Lattice constant a: calculated and measured

BeO (P42/mnm). Calculations give 4.612 Å with r2SCAN, 4.597 Å with HSE06 and 4.614 Å with PBEsol. Measurements give 4.75 Å (β).

DyCoGa5 (P4/mmm). Calculations give 4.144 Å with PBEsol. In the lab it is 4.216 Å (HoCoGa5 type).

AuSb2 (Fm-3m). Calculations give 6.772 Å with PBEsol and 6.876 Å with PBE. Measurements give 6.656 Å (diffraction).

zircon-type NdCrO4. Calculations give 7.246 Å with PBEsol. Measurements give 7.311 Å (diffraction), 7.305 Å (diffraction), 7.311 Å (powder, X-ray Rietveld refinement) and 7.266 Å (diffraction).

Ge2As2Te5 (P-3m1). Calculations give 4.149 Å with rev-vdW-DF2, 4.224 Å with rVV10 and 4.113 Å with r²SCAN+rVV10. Experiment gives 4.084 Å (trigonal).

W3Co3C (Fd-3m). Calculations give 11.06 Å with PBE. Measurements give 11.01 Å (E9_3) and 11.08 Å (E9_3).

CeTe2 (P4/nmm). Calculations give 4.443 Å with PBEsol. Experiment gives 4.52 Å (Cu2Sb type).

Li2AuSn (F-43m). Calculations give 6.437 Å with PBEsol and 6.475 Å with r2SCAN. Measurements give 6.438 Å (diffraction).

N-melilite Gd2Si3N4O3. Calculations give 7.691 Å with PBE+U. In the lab it is 7.63 Å.

Cs2TlAgBr6 (Fm-3m). Calculations give 11.15 Å with r2SCAN, 11.3 Å with PBE and 11.18 Å with HSE06. Experiment gives 11.08 Å.

YNi4In (F-43m). Calculations give 6.949 Å with PBEsol and 6.988 Å with r2SCAN. In the lab it is 7.034 Å (MgCu4Sn type).

omega-Ti. Calculations give 4.58 Å with PBE, 4.451 Å with LDA and 4.568 Å with r2SCAN. Measurements give 4.625 Å (ω), 4.613 Å (5.7 K, X-ray diffraction), 4.627 Å (polycrystal, X-ray diffraction) and 4.62 Å (300 K, X-ray diffraction).

NaZn13 (Fm-3c). Calculations give 12 Å with PBEsol. Measurements give 12.295 Å (cubic).

BeTi (Pm-3m). Calculations give 2.905 Å with PBEsol and 2.927 Å with r2SCAN. Experiment gives 2.94 Å (B2, CsCl type, metastable phase, approximate stoichiometry).

YbAgGe (P-62m). Calculations give 6.903 Å with LDA, 7.108 Å with r2SCAN and 7.128 Å with PBE0. Experiment gives 7.05 Å (hexagonal ZrNiAl-type, 300 K, diffraction).

MgCe2Cu2 (P4/mbm). Calculations give 7.687 Å with PBEsol. Measurements give 7.874 Å (X-ray diffraction).